DFT results

Within HSE06, cubic Rb2SF6 (Fm-3m) is found to have a calculated least direct gap of 5.19 eV.
Within r2SCAN+rVV10, perovskite barium zirconium trisulfide (Pnma) is found to have a formation energy of -2.17 eV per atom.
orthorhombic IrTeSe (Pnma) was studied in r2SCAN, where its energy above competing phases equals 21 meV/atom and its states at Fermi level equals 0.24 per eV per atom.
Within PBEsol, the defect complex in AlN formed by adding 1 C and removing 1 Al and 2 N (q = +1, structure 012012) is found to have an energy from the start of -1.11 eV.
SiC: 4H-SiC with 1 Al and 3 C added, and 3 Si removed, structure 13f88c was studied in PBEsol, where its energy from the start equals -12.46 eV.
tetragonal LiRuGe (P4/nmm) was studied in the learned potential PET-MAD, where its height above the crystal of the lowest other structure found, in a learned potential at its own relaxed structures equals -20 meV per atom.
hexagonal SrNi3Zn2 (P6/mmm) was studied in r2SCAN, where its density equals 7.10 g/cm³, its energy above competing phases equals 13 meV/atom, its cohesive energy equals 3.30 eV/atom and its states at Fermi level equals 0.51 per eV per atom.
Th3Ga4 (Immm) was studied in PBE, where its formation energy equals -0.57 eV per atom.
KAu5 (P6/mmm) was studied in r2SCAN, where its volume equals 21.4 Å³ per atom. Experiment gives KAu5 (P6/mmm) a volume of 20.75 Å³/atom (diffraction).
Within r2SCAN+rVV10 with independent particles and HSE06's gap, at 589 nm, rhombohedral Lu3O3SCl (R-3m) (gap: HSE06, wavelength: 589, thickness: 500) is found to have a refractive index at 589 nm, if that lies below the direct gap of 2.13 and a birefringence at 589 nm, if that lies below the direct gap of 0.016.
the orthorhombic SrPdH(110) surface (Cmcm) was studied in r2SCAN (remark: perhaps lowered by a distortion), where its surface energy equals 0.54 J/m².
Within a learned potential, on slabs that it relaxed and DFT didn't, hexagonal Tb2Al3C3H2 (P6_3/mmc) is found to have a mean surface energy of the equilibrium shape, from slabs that a learned potential relaxed and DFT didn't of 1.48 J/m², a share of the equilibrium shape on its main form of face, from slabs that a learned potential relaxed and DFT didn't of 46 %, a flatness of the equilibrium shape, from slabs that a learned potential relaxed and DFT didn't of 1.75, an elongation of the equilibrium shape, from slabs that a learned potential relaxed and DFT didn't of 1 and a sphericity of the equilibrium shape, from slabs that a learned potential relaxed and DFT didn't of 0.86.
monoclinic Li2PbZn3Cl12 (P2/m) was studied in rev-vdW-DF2, where its formation energy equals -1.30 eV per atom.
rhombohedral Mg2Ni5B2 (R-3m) was studied in r2SCAN, where its volume equals 11.1 Å³ per atom.
Within rev-vdW-DF2, BiTeI (P3m1) is found to have a density of 6.70 g/cm³ and an energy above competing phases of -32 meV/atom. In the lab, BiTeI (P3m1) shows a density of 6.91 g/cm³ (experimental density).
Within r2SCAN, hexagonal ThRh2 (P6_3/mmc) is found to have a calculated band gap of 0.00 eV.
Within r2SCAN, orthorhombic Y2NiIn (Pmc2_1) is found to have a volume of 24.1 Å³ per atom.
K3Cu3Se2S (Pmmn) was studied in r2SCAN+rVV10, where its volume equals 24.3 Å³ per atom.
Within optB86b-vdW, La2RuI2 (R-3m) is found to have a volume of 34.2 Å³ per atom.
BAs, doped with 10^18.78 cm⁻³ Be, grown at 900 °C with anion share 0.2 was studied in HSE (25% exact exchange, 33% in cubic BN) defect energies in mass action (remark: an upper limit), where its log10 of the compensating charge per cm³ equals 12.
Within r2SCAN, CdTe:As (20% CdSe, [As] = 10^17.3 cm⁻³, growth temperature 600 °C, anion share 0.5) (remark: in holes, at the solubility limit) is found to have a log10 of the doping limit per cm³ of 17.85.
Within PBE0, O3-NaScO2 (R-3m) is found to have a band gap by PBE0 of 6.58 eV.
the orthorhombic GdCoGe(010) surface (Pnma) was studied in RPBE, where its barrier to splitting adsorbed NH3 in RPBE equals 0.79 eV, its barrier to splitting gaseous NH3 in RPBE equals 0.13 eV, its energy of NH3's fragments side by side in RPBE equals -1.13 eV, its transition-state energy for splitting NH3 in RPBE equals 0.13 eV and its adsorption energy of whole NH3 in RPBE equals -0.66 eV.
Within PBE, LiBaCoGe (P21/m) is found to have a volume of 23.4 Å³ per atom.
The (0001) surface of 2H-PbI2 (P-3m1) was studied in r2SCAN+rVV10, where its ionization energy equals 6.56 eV.
Within HSE06+D3, trigonal dithallium sulfide (P-3m1) is found to have a volume of 28.9 Å³ per atom. Experiment gives it a volume of 28.71 Å³/atom (diffraction).
tetragonal TiCoNi2 (P4/mmm) was studied in r2SCAN, where its formation energy equals -0.34 eV per atom.
Within r2SCAN, Cu5Zn2Sc2S8 (Pm) is found to have a magnetic moment of 0.00 μB per atom.
tetragonal NaYNH (P4/mmm) was studied in HSE06, where its volume equals 13.9 Å³ per atom.
trigonal Ni3Pd2Sb6 (P-3m1) was studied in r2SCAN, where its magnetic moment equals 0.00 μB per atom.
Within r2SCAN, tetragonal HfSiAs (I4/mmm) is found to have a density of 8.79 g/cm³, an energy above competing phases of 81 meV/atom, a cohesive energy of 5.32 eV/atom and a states at Fermi level of 0.26 per eV per atom.
the hexagonal Hf2HgC(0001) surface (P6_3/mmc) was studied in r2SCAN+rVV10, where its surface energy equals 1.98 J/m².